C10H11NO2 (P21): theory against experiment

Volume: calculated: r²SCAN+rVV10 8.61 Å³/atom | experiment: 9.42 Å³/atom (293 K, diffraction); 9.69 Å³/atom (296 K, diffraction)